compound	symmetry	system	theory	remark	result	observed
SnSb2Te4	R-3m	Pb substituting for Sn, 1 in 4	PET-MAD-S 1.6 (machine-learned potential)	doubtful: it includes the strain energy of another functional's geometry	energy of substitution -0.4 eV	-
tetragonal Ta8Al	I4/mmm	neutral missing tantalum atom (next to 2 Al and 12 Ta), in the aluminum-rich limit, using a cell of 27 atoms	r²SCAN	-	energy of formation 2.8 eV	-
LaZnSi	P63/mmc	Li substituting for Zn, 1 in 12	r²SCAN	-	average DOS within approximately ±0.4 eV of the Fermi level 0.561 states/eV per atom	-
orthorhombic Ag3PSe4	Pmn21	indium-for-silver substitution (site 2 of 2), site fraction 1/12	HSE	doubtful: it includes the strain energy of another functional's geometry	energy of substitution 0.3 eV	-
cubic YbP	Fm-3m	-	r²SCAN	-	unit-cell edge length a 5.602 angstrom	a = 5.551 Å (diffraction)
triclinic Nb2MoSe6	P-1	neutral interstitial niobium, 36-atom simulation cell, with respect to the elemental phases	rVV10	-	energy of formation 0.5 eV	-
rhombohedral Hf2RuAl3	R-3m	neutral carbon at an interstitial site, 24-atom simulation cell, with respect to the elemental phases	r²SCAN	-	energy of formation 1.2 eV	-
trigonal BaYP2O8	P-3m1	-	r²SCAN	-	unit-cell edge length a 5.385 angstrom; c lattice constant 7.662 angstrom	-